Simulation summary

Q: What does PBEsol give for Rb2CaPbO4 (P2/m)?
A: The average volume per atom is 17 Å³ per atom.

Q: What does r2SCAN+SOC give for Cd2Zn4S3Se3 (P3m1)?
A: The calculated bandgap is 1.1 eV.

Q: What does HSE12s give for ZrCo3B (Pm-3m)?
A: The Poisson's ratio from the Hill-averaged bulk and shear moduli is 0.308, the polycrystalline P-wave velocity is 6.813 km s⁻¹, the transverse wave speed cT in a polycrystalline solid is 3.591 km s⁻¹ and the Debye temperature derived from elastic moduli is 538.4 K.

Task: estimate the r²SCAN result for TaSbO5 (P4/nmm).
Answer: formation energy from the elements -2.1 eV atom⁻¹

Q: What does r²SCAN give for ordered Ga2.5Al0.5P2Bi (Pmm2)?
A: The average volume per atom is 24 Å³ per atom.

Task: estimate the LDA result for CdAs2 (I4_122) (-2.25% uniaxial strain along [110]) (remark: without LO-TO splitting).
Answer: highest-frequency Γ mode without LO–TO splitting 259 cm^-1

Task: estimate the r²SCAN result for PdPtSi2 (Pmc21) (on the lattice of CoPtSi2).
Answer: nearest-neighbor distance averaged over all atoms 2.365 Å and mean bond length between the Pd site and its 10 nearest neighbours 2.557 Å

Task: estimate the PBEsol result for Sr2CaSb2 (Cmc2_1) (remark: without LO-TO splitting).
Answer: highest-frequency Γ mode without LO–TO splitting 225 cm^-1

Task: estimate the r2SCAN+D4 result for Sb2STeSe (P2/m).
Answer: average volume per atom 28 Å³ per atom

Task: estimate the PBEsol result for Cd6S3SeTe2 (P3m1).
Answer: elastic constant C44 12.84 GPa, Poisson's ratio from the Hill-averaged bulk and shear moduli 0.364, polycrystalline P-wave velocity 3.611 km s⁻¹, transverse wave speed cT in a polycrystalline solid 1.668 km s⁻¹ and Debye temperature derived from elastic moduli 183.7 K

Task: estimate the r2SCAN+D3(BJ) result for LiAlS2 (P-3m1).
Answer: average volume per atom 16 Å³ per atom

Task: estimate the LDA (VWN) result for Ba2LaRuO6 (R-3) (+1.5% biaxial strain in the (0001) plane) (remark: not the ground state).
Answer: net magnetic moment μ 0.3 Bohr magnetons per atom

Task: estimate the HSE03 result for BeCu2Cl4 (I-42m).
Answer: calculated bandgap 3.7 eV

Task: estimate the PBEsol result for Sc2CS (R-3m) (on the lattice of Sc2NS).
Answer: basal-plane resistivity due to electron-phonon scattering at 300 K 22.14 μΩ·cm, 300 K lattice-scattering resistivity along c 26.84 μΩ·cm, electron-phonon mass enhancement parameter λ 0.123 and electronic mean free path at T = 300 K 25.91 nm

Task: estimate the PBEsol result for GdCuO2 (P6_3/mmc) (-1% biaxial strain in the (0001) plane).
Answer: net magnetic moment μ 1.8 Bohr magnetons per atom

Q: What does PET-OMat-S (machine-learned potential) give for RbNaMgSe2 (I-4m2)?
A: The formation energy from the elements is -1.1 eV atom⁻¹.

Q: What does HSE06 give for SnSi2 (I-4m2)?
A: The calculated bandgap is 0.8 eV.

Task: estimate the PET-OMAD-S (machine-learned potential) result for NaCuO (I4/mmm).
Answer: average lattice thermal conductivity at 300 K 3.636 W m-1 K-1, in-plane (⊥ c) lattice thermal conductivity at 300 K 3.838 W m-1 K-1, c-axis κ_lat at 300 K 3.232 W m-1 K-1 and mean κ_lat of the monoisotopic crystal at T = 300 K 3.657 W m-1 K-1

Task: estimate the r²SCAN result for Ca5VO6 (C2/m) (+2% uniaxial strain along [010]) (remark: not the ground state).
Answer: lowest optical phonon frequency at Γ (imaginary shown as negative) 183.8 cm^-1

Task: estimate the r²SCAN result for Y2Co2In (Immm).
Answer: formation energy from the elements -0.3 eV atom⁻¹

Q: What does BEEF-vdW give for HRhS2 (Pmn21)?
A: The average volume per atom is 17 Å³ per atom.

Q: What does LDA give for Sr3SnO4 (Amm2) (remark: without LO-TO splitting)?
A: The highest-frequency Γ mode without LO–TO splitting is 403 cm^-1.

Q: What does PET-OMat-S (machine-learned potential) give for Y2AuGe (Amm2) (remark: without LO-TO splitting)?
A: The highest-frequency Γ mode without LO–TO splitting is 175 cm^-1.

Task: estimate the PBEsol result for Rb2AsPSe6 (Imm2).
Answer: max. Γ phonon freq. (computed cell) 487.9 cm^-1

Task: estimate the HSE06 result for NbMoCN (R3m) (at 5 GPa).
Answer: average DOS within approximately ±0.2 eV of the Fermi level 0.277 states/eV per atom and average electron speed at the Fermi level 6.846 10⁵ m/s

Q: What does r2SCAN0 give for MgSr2Sb2 (P-3m1)?
A: The average volume per atom is 34 Å³ per atom.

Task: estimate the r²SCAN result for PdNiAgIn2 (P3m1).
Answer: bulk resistivity at room temperature 11 μΩ·cm

Q: What does PBEsol0+SOC give for cooperite (PtS) (-1.5% uniaxial strain along [100], other dimensions held)?
A: The lowest optical phonon frequency at Γ (imaginary shown as negative) is 115.9 cm^-1.

Q: What does PBEsol+D3(BJ) give for In2S3 (Imm2) (-1% uniaxial strain along [100])?
A: The average volume per atom is 24 Å³ per atom.
In the lab, unstrained In2S3 (R-3c) shows a volume of 21.83 Å³/atom (diffraction).

Q: What does PBEsol give for Ta3Sb2 (R-3m)?
A: The average volume per atom is 21 Å³ per atom.

Task: estimate the r²SCAN result for YScO2H2 (P-4m2).
Answer: average volume per atom 11 Å³ per atom

Task: estimate the PBEsol result for TlKHgTe (F-43m).
Answer: average volume per atom 32 Å³ per atom